Simulation summary

GGA-PBEsol predicts that ε-hafnium dihydride (I4/mmm, no. 139) has a V/N of 8.4 Å3/atom. As measured, it has a volume of 8.79 Å³/atom (diffraction). HSE gives AuCrO2 (R-3m) (on the lattice of AuNiO2) a total magnetic moment per atom of 0.75 μ_B/atom.